Simulation summary

Within r2SCAN, Heusler VNi2Sn (space group Fm-3m) (remark: without LO-TO splitting) is found to have a highest phonon wavenumber at q = 0 (without LO–TO splitting) of 217 1/cm.
SrLaAg2Sb2 (strontium lanthanum silver antimonide) (space group P-3m1, no. 164) was studied in SevenNet-l3i5 (machine-learned potential) (remark: without LO-TO splitting), where its highest phonon wavenumber at q = 0 (without LO–TO splitting) equals 140 1/cm.
Within r2SCAN-L, ZrTa2GaC2 (zirconium tantalum gallium carbide) (space group P6_3mc, no. 186) is found to have a density of states within about 0.4 eV of the Fermi energy of 0.317 states/eV per atom.
Na2RuZnC6N6 (space group Fm-3m) was studied in PBEsol, where its direction-averaged hole mass mh (harmonic mean) equals 1.729 m_e.
Sc5Ga3N8 (scandium gallium nitride) (space group R-3m, no. 166) was studied in PBEsol, where its direction-averaged hole mass mh (harmonic mean) equals 0.636 m_e, its isotropic shear modulus μ (Hill approximation) equals 115.1 GPa, its isotropic Young's modulus in the Voigt–Reuss–Hill (VRH) scheme equals 293.5 GPa, its elastic modulus C11 equals 424.8 GPa and its elastic modulus C12 equals 133.9 GPa.
Mg4Hg2Te5S (space group P1, no. 1) was studied in PET-OMAD-S (machine-learned potential), where its isotropic shear modulus μ (Hill approximation) equals 11.06 GPa, its isotropic Young's modulus in the Voigt–Reuss–Hill (VRH) scheme equals 30.23 GPa, its ω_max(Γ) of the simulation cell equals 318.2 1/cm, its Mg2HgTe3–Mg2HgS3 mixing energy (Cc endmembers as reference) equals 26.57 meV per atom, its Voigt-Reuss-Hill Poisson ratio ν_VRH equals 0.367 and its polycrystalline longitudinal sound velocity equals 3.216 km/s.
Ge3Si7 (space group Imm2, no. 44) (+1% uniaxial deformation along [010]) was studied in PBEsol (remark: without LO-TO splitting), where its highest phonon wavenumber at q = 0 (without LO–TO splitting) equals 492 1/cm. In experiments on Ge3Si7 (alloy, Fd-3m), the highest zone-centre phonon is 499 cm⁻¹ (film, Raman).
Within PBEsol, ScTeSe (space group P1, no. 1) is found to have a density of states within about 0.4 eV of the Fermi energy of 0.347 states/eV per atom, an ω_max(Γ) of the simulation cell of 258.1 1/cm and a ScTe2–ScSe2 mixing energy (Immm endmembers as reference) of 25.55 meV per atom.